DFT results

We ran PBEsol on a neutral Si vacancy defect in monoclinic Ge₃O₈Si in #12 (48-atom cell) (remark: doubtful: the moment doesn't fit the electron count, so bands are partly filled on this k-mesh) and found that its net magnetic moment of the simulation cell (spin only) is 3.475 μ_B and its largest local spin magnetic moment μ_spin is 0.374 μ_B.
When the tetragonal Ga₅Mo₂(100) surface in #127 (9.1 Å film) is calculated with LDA, the electron work function is 4.52 eV.
We ran r2SCAN on Sb substituting for S (site 3 of 8) in HgZnS2 in P3m1 (12.5% Sb) and found that its calculated highest occupied to lowest unoccupied eigenvalue gap is 0.000 eV.
We ran HSE06@PBE on the monoclinic HNaO(010) surface (10.1 Å film) and found that its electron affinity is 1.31 eV.
We ran PBE on the orthorhombic HfS₄Sn(110) surface in #74 (10.4 Å film) and found that its surface energy σ is 0.32 J m⁻².
We ran SevenNet-0 (machine-learned potential) on NaNbO3 in R3c and found that its volume is 12.6 A^3/atom. Experimentally, NaNbO3 (R3c) has a volume of 11.93 Å³/atom (84 K, diffraction).
We ran rigid-ion Morse (force field) on BaSr2TiSn2O9 in P-3m1 and found that its volume is 13.2 A^3/atom.
When the cubic AgI(110) surface in #225 (12.7 Å film) is calculated with PET-MAD-S 1.6 (machine-learned potential), the surface energy σ is 0.24 J m⁻².
When the (11-20) surface of ZrNbN2 in P-6m2 (9.2 Å film) is calculated with PBE, the mean nearest-neighbor separation is 2.148 Å, the vertical distance between the film's topmost and bottommost nuclei is 7.720 Å and the shortest interatomic distance is 2.025 Å.
We ran PBE on an O-for-N substitution (next to 3 Ti and 3 Zr) in rhombohedral N₂TiZr in #166 (1 in 16) and found that its ΔE_sub is -1.64 eV.
We ran r2SCAN on the hexagonal MoN₃W₂(101̄0) surface in #189 (8.6 Å film) (remark: doubtful: it includes the strain energy of another functional's geometry) and found that its surface energy σ is 2.15 J m⁻².
We ran HSE06 on neutral interstitial Li in rhombohedral MgMnO₃ in #148 (40-atom cell) and found that its net magnetic moment of the simulation cell (spin only) is 1 μ_B.